Computed values

* Cu$_5$O$_4$Cl in P2$_1$/m, (001) facet: r²SCAN+U+rVV10 surface energy 1.0 J/m2
* Sr$_2$La$_2$Sc$_2$O$_7$S in Cmmm: DFT-HSE06 calculated band gap 4.4 eV
* RhAgHgSn in F$\bar{4}$3m: r²SCAN+rVV10 net moment 0.0 μB/atom
* Sc$_2$ZrRe$_3$Os$_2$ in R$\bar{3}$m, (02$\bar{2}$1) facet: DFT-r2SCAN work function 3.0 eV
* LaNiGa in Pnma: DFT-PBEsol volume 19 Å³/atom; vs expt.: LaNiGa (P21/c): volume 20.64 Å³/atom (diffraction)
* TmTi$_{31}$C$_{32}$ in Cm: DFT-r2SCAN density 5.05 g/cm³, energy above competing phases 98 meV/atom, states at Fermi level 0.16 per eV per atom
* Nb2Mn2FeAl in Cmcm: DFT-r2SCAN shear modulus 94 GPa, Young's modulus 234 GPa
* CaY$_7$Si$_8$Te$_{24}$ in R3: r²SCAN+rVV10 shear modulus 11 GPa, Young's modulus 29 GPa
* Gd3H2C3O11 in P3: DFT-HSE06 calculated least direct gap 5.99 eV, density 5.66 g/cm³, energy above competing phases 65 meV/atom
* Lu$_2$Sc$_3$O$_7$ in C2/m, (31$\bar{1}$) facet: DFT-PBEsol work function 1.7 eV
* ordered Hf$_{0.5}$Zr$_{0.5}$N in P6$_3$/mmc, (10$\bar{1}$1) facet: DFT-r2SCAN surface energy 2.4 J/m2
* CsIr2Ge2 in I4/mmm: DFT-r2SCAN volume 25 Å³/atom